Calculated properties

SrGaSiH (space group P3m1), +2% biaxial strain parallel to (0001) / PBEsol on HSE06 bands + spin-orbit coupling / electron mobility at 300 K (mean over directions): 236.1 cm²/(V s) / electron mobility at 300 K (in the strained plane, on average): 314.3 cm²/(V s) / electron mobility at 300 K (normal to the strained plane): 79.82 cm²/(V s) / hole mobility at 300 K (mean over directions): 284.0 cm²/(V s) / hole mobility at 300 K (in the strained plane, on average): 310.2 cm²/(V s) / hole mobility at 300 K (normal to the strained plane): 231.5 cm²/(V s)
rock-salt KBr, at a pressure of 3 GPa / PET-OMAD-S (machine-learned potential) / volume: 30.6 Å³/atom [observed: KBr (Fm-3m) at ambient pressure: volume = 35.94 Å³/atom (diffraction)]